orthorhombic BaSrPb2O6 (Pmc21) / HSE06 hybrid DFT / theoretical band gap 1.14 eV
Ga16Al16BiAs31 (Fmm2) / r²SCANh / theoretical band gap 1.84 eV
tetragonal Al4GeTe4 (I-4) / HSE06 hybrid DFT / theoretical band gap 2.24 eV
double perovskite Ba2MgMoO6 / r²SCAN+U / theoretical band gap 2.55 eV; vs measured: band gap 2.7 eV (powder, diffuse reflectance)
orthorhombic LiCaN (Pnma) / evGW0 / theoretical band gap 2.76 eV
Na2Ti3O7-type Li2Ti3O7 / HSE06 hybrid DFT / theoretical band gap 4.81 eV
monoclinic Mg8Cu16H (Cm), without spin polarization / r2SCAN meta-GGA / theoretical band gap 0.00 eV
orthorhombic Y3PdSi2 (Pnma) / HSE06 hybrid DFT / theoretical band gap 0.00 eV
trigonal Li2SnI6 (P-31m) / r²SCAN+rVV10 / theoretical band gap 0.90 eV
monoclinic Cu2Al2Se3S (C2) / B3LYP / theoretical band gap 2.64 eV
orthorhombic IrTaO4 (Cmmm) / r2SCAN meta-GGA / theoretical band gap 0.00 eV
orthorhombic ZnGeN2 (Pna21), no spin / r²SCANh / theoretical band gap 3.13 eV; vs measured: ZnGeN2 (Pna21): band gap 3.4 eV (photoluminescence)
thiospinel CoRh2S4 / r²SCANh / theoretical band gap 1.31 eV
rhombohedral Li2CuIn2 (R-3m) / r2SCAN meta-GGA / theoretical band gap 0.00 eV
trigonal CdAs2O6 (P-31m) / HSE06 hybrid DFT / theoretical band gap 4.20 eV
triclinic AgBi2F12 (P-1) / r²SCAN+D4 / theoretical band gap 1.10 eV
triclinic ZnNi9O10 (P-1) / HSE06 hybrid DFT / theoretical band gap 4.13 eV
monoclinic LuIn7Se20 (Cm) / HSE06 hybrid DFT / theoretical band gap 1.49 eV
monoclinic Na2PtH2F8 (C2/m) / r2SCAN meta-GGA / theoretical band gap 3.05 eV
triclinic Mg15CdTa8N24 (P1) / r²SCANh / theoretical band gap 4.04 eV
cubic Mg3CdS4 (P-43m) / HSE06 hybrid DFT / theoretical band gap 3.77 eV
zinc-blende AlP (F-43m) / HSE06 hybrid DFT / theoretical band gap 2.27 eV; vs measured: band gap 2.43 eV (zincblende, 300 K, indirect)
CsTaWO6 (Ima2) / DD-r²SCANH with spin-orbit coupling / theoretical band gap 5.22 eV; vs measured: CsTaWO6 (defect pyrochlore, Fd-3m): optical gap 3.8 eV (powder, undoped)
orthorhombic Cs2TiAs2O8 (Pnma) / HSE06 hybrid DFT / theoretical band gap 5.80 eV